Formula & Symmetry & Case & expt. & Method & Remark & Result \\
\hline
tetragonal CaAl2S4 (calcium thioaluminate) & I422 & +0.8% [100] uniaxial strain & unstrained CaAl2S4 (Fddd): band gap = 4.83 eV (single crystal, 13 K, optical absorption) & DFT-LDA & - & calculated smallest direct gap 3.454 eV \\
RuAgCo & Pmm2 & on the lattice of RuIrCo & - & r²SCAN & - & magnetization M 0.73 Bohr magnetons per atom \\
monoclinic Cu2ZnGa2S5 & Cm & under biaxial strain of +2.4% in the (010) plane & - & r²SCAN & - & calculated smallest direct gap 0.684 eV \\
tetragonal Os2Rh5Cu & I4/mmm & at the lattice parameters of Fe2Rh5Cu & - & GGA-PBEsol & - & nearest-neighbor distance averaged over all atoms 2.621 Å; mean distance between the osmium site and the 12 closest atoms 2.632 Å \\
monoclinic Pb2Ti4O9F2 & C2/m & under biaxial strain of +1% in the (010) plane & - & r²SCAN & - & first-shell O bond distance (max.) 2.094 Å; lattice strain Δd/d0 of the (010) planes -0.708 % \\
cubic Ge3P4 & P-43m & - & - & HSE & - & calculated smallest direct gap 0.844 eV \\
PuIn3 & P4/mmm & +1.6% biaxial strain in the (001) plane & - & GGA-PBEsol & not the ground state & lattice strain Δd/d0 of the (001) planes -1.486 % \\
tetragonal MgCdZn2O4 & I-4m2 & - & - & MACE-MPA-0 (machine-learned potential) & without LO-TO splitting & ω_max(Γ) 475 cm⁻¹ \\
monoclinic C26H8F4N4S2 & P2_1/c & under 1 GPa pressure & - & r2SCAN+D3(BJ) & doubtful & average electron effective mass 1.58 m_0 \\
MgSn5O6 & P4mm & at 1.5 GPa & - & rev-vdW-DF2 & - & cell volume per atom 16.9 Å^3/atom \\
rhombohedral FePt (iron platinum) & R-3m & - & FePt (L1_0, P4/mmm): magnetic anisotropy constant = 7 MJ/m³ (uniaxial); FePt (P4/mmm): ordered moment = 2.8 μB (for Fe, by neutron diffraction, on a bulk sample) & DFT-LDA & - & density of states N(E) averaged over approximately EF ± 0.2 eV 0.802 states/eV per atom; mean carrier speed at the Fermi energy 4.324 10⁵ m/s; electron spin polarization in an energy window around EF -32.26 %; maximum spin magnetic moment on a single atom 2.682 μB; magnetocrystalline anisotropy K per atom (K > 0 for an easy axis) 0.367 meV atom⁻¹; magneto-crystalline anisotropy energy (MAE) per volume (positive values favour an easy axis) 4.478 MJ/m³ \\
tetragonal Na2UO4 (sodium monouranate) & I4/mmm & - & - & r²SCAN & - & calculated smallest direct gap 2.429 eV \\
orthorhombic VNi5 & Cmmm & -3% [001] uniaxial strain & - & SevenNet-0 (machine-learned potential) & - & strain energy per atom 3.576 meV atom⁻¹; uniaxial stress σ (positive in tension) -3.372 GPa \\
orthorhombic Ga6AlPSb6 & Imm2 & - & - & HISS & - & calculated band gap Eg 1.30 eV \\
orthorhombic InGa3AsBi3 & Amm2 & - & - & r²SCAN & - & cell volume per atom 31.1 Å^3/atom \\
triclinic C8H28F6N2O4V2 & P-1 & - & - & r2SCAN+D3(BJ) & - & first-shell H bond distance (max.) 1.088 Å \\
rhombohedral Pt4Au3 & R3 & - & - & EAM (force field) & - & cell volume per atom 15.8 Å^3/atom \\
α-silver gallium oxide & R-3m & +0.8% [0001] uniaxial strain & unstrained AgGaO2 (α, delafossite, R-3m): band gap = 2.38 eV & GGA-PBEsol & - & calculated band gap Eg 0.60 eV \\
tetragonal LiLa2AuO2Te2 & P-4m2 & - & - & GGA-PBEsol & doubtful & static εr 20.9 \\
trigonal GaAl2As3 & P3m1 & - & - & GGA-PBEsol & - & E_f -0.39 eV per atom \\
Pb5HgSe6 & C2/m & +1.5% biaxial strain in the (001) plane & - & r²SCAN & - & calculated smallest direct gap 1.075 eV \\
alpha-silicon nitride & - & - & optical gap = 5.6 eV (powder, diffuse reflectance edge) & DFT-LDA & - & calculated smallest direct gap 4.576 eV \\
zinc blende strontia & F-43m & - & - & RPA@r2SCAN & - & energy relative to the rock-salt phase 237.4 meV atom⁻¹ \\
C8H4P2 & P21/c & - & - & DFT-LDA & doubtful: it includes the strain energy of another functional's geometry & E_f 0.40 eV per atom \\
orthorhombic GaAlSe3 & Cmc2_1 & +2% [001] uniaxial strain & - & GLLB-SC & - & calculated band gap Eg 1.74 eV \\
orthorhombic Y4Sb3S & Pmm2 & - & - & PET-OMAD-S (machine-learned potential) & - & Hill shear modulus 35.84 GPa; polycrystalline Young's modulus (Hill) 90.82 GPa; polycrystalline Poisson's ratio ν (Hill average) 0.267; longitudinal sound speed in the polycrystalline material 4.452 km s⁻¹; polycrystalline transverse sound velocity 2.510 km s⁻¹; Debye temperature (elastic) 275.5 K \\
double perovskite La2FeCoO6 & R-3 & -2.25% [0001] uniaxial strain & - & LDA+U & - & maximum spin magnetic moment on a single atom 4.066 μB \\
monoclinic CAsF5N2OS2 & P2_1/c & - & - & HISS & - & calculated smallest direct gap 4.454 eV \\
C40 molybdenum disilicide & - & - & - & M06-SX & - & calculated band gap Eg 0.75 eV \\
monoclinic GeSn8C & Cm & - & - & WC & - & density of states N(E) averaged over approximately EF ± 0.2 eV 0.136 states/eV per atom \\
tetragonal Nb3Se2 & I4/mmm & under biaxial strain of +1% in the (001) plane & - & rev-vdW-DF2 & - & cell volume per atom 19.7 Å^3/atom \\
AgInTeSe & Pc & P1 order with 50% unlike pairs & - & optPBE-vdW & doubtful: it includes the strain energy of another functional's geometry & energy relative to the I212121 ordering 4.286 meV atom⁻¹ \\